Simulation summary

## PtTe (No. 166), -1.6% biaxial strain in the (0001) plane
HSE06+D3(BJ) results
average volume per atom: 21 Å3/atom
experiment: unstrained PtTe (R-3m): volume = 22.65 Å³/atom (diffraction)

## ZrHfNbN₃ (No. 156), -0.75% biaxial strain in the (0001) plane
PET-OMat-S (machine-learned potential) results
average volume per atom: 12 Å3/atom

## Li2O (P42/mnm), started as Pnnm
PBEsol results
average volume per atom: 9 Å3/atom
experiment: Li2O (Fm-3m): volume = 8.19 Å³/atom (diffraction)

## ScRh2Pt (P4/mmm)
PET-OMat-S (machine-learned potential) results
average volume per atom: 15 Å3/atom

## Ca₂AgAs (No. 225)
r2SCAN results
average volume per atom: 24 Å3/atom

## SrCu2SiAs (I4mm)
HSE12s results
average volume per atom: 18 Å3/atom

## MgCd2HgS4 (I-42m)
mBEEF results
average volume per atom: 25 Å3/atom

## AgCuIn₂S₂Te₂ (No. 5)
LDA results
average volume per atom: 26 Å3/atom